[optB88-vdW] CuCoPtNi in Pmmm: net magnetic moment μ = 0.65 μ_B/atom
[GGA-PBEsol] NbTi3O8 in No. 166, under 2.5 GPa pressure: net magnetic moment μ = 0.08 μ_B/atom
[PBE+U] CoNiZn2O4 in No. 12: net magnetic moment μ = 0.00 μ_B/atom
[PBE+U] EuHg2P4 in No. 70: net magnetic moment μ = 1.03 μ_B/atom
[r²SCAN] CaLaCr2O6 in No. 7: net magnetic moment μ = 0.08 μ_B/atom
[GGA-PBEsol] Co3Cu in No. 187: net magnetic moment μ = 1.15 μ_B/atom
[r²SCAN] HfVO4 in No. 115: net magnetic moment μ = 0.17 μ_B/atom
[GGA-PBE] Ba2FeTaO6 in No. 123: net magnetic moment μ = 0.41 μ_B/atom
[GGA-PBE] SbVSe4, 2D sheet: net magnetic moment μ = 0.17 μ_B/atom
[vdW-DF-cx] VTaSe4 in P-6m2, spins alternating (0001) planes: net magnetic moment μ = 0.00 μ_B/atom
[GGA-PBEsol] PdFe in Pm-3m (remark: not the ground state): net magnetic moment μ = 1.71 μ_B/atom [measured: Fe0.5Pd0.5 (alloy, Fm-3m): saturation moment per atom = 1.604 μB]
[GGA-PBEsol] Mn6FeNi7 in P4/mmm: net magnetic moment μ = 2.14 μ_B/atom
[PBE+U] K2Na3NiO4 in No. 31: net magnetic moment μ = 0.00 μ_B/atom
[GGA-PBEsol] CoNiCu in No. 5: net magnetic moment μ = 0.72 μ_B/atom
[r²SCAN] NaBaCoF6 in No. 9: net magnetic moment μ = 0.45 μ_B/atom
[GGA-PBE] Fe2PCl, sheet, +1% uniaxial strain along a shortest lattice vector: net magnetic moment μ = 1.29 μ_B/atom
[PBE+U] Rh3MnO6 in No. 65: net magnetic moment μ = 0.45 μ_B/atom
[r²SCAN] L12 Ni3Pt in Pm-3m: net magnetic moment μ = 0.70 μ_B/atom [measured: saturation moment per atom = 0.415 μB (Cu3Au type, 0 K, ordered state)]
[r²SCAN] Fe3Co2Cu7 in P-4m2: net magnetic moment μ = 1.05 μ_B/atom
[GGA-PBE] KCrSb4 in Pnma: net magnetic moment μ = 0.48 μ_B/atom
[GGA-PBE] Pd2NiSb in No. 51: net magnetic moment μ = 0.00 μ_B/atom
[HSE] CrCl3, sheet, +2% biaxial strain in its plane: net magnetic moment μ = 0.75 μ_B/atom
[GGA-PBEsol] TiNbO4 in No. 115, under 3 GPa pressure: net magnetic moment μ = 0.15 μ_B/atom
[r²SCAN] WReSe4 in No. 187: net magnetic moment μ = 0.16 μ_B/atom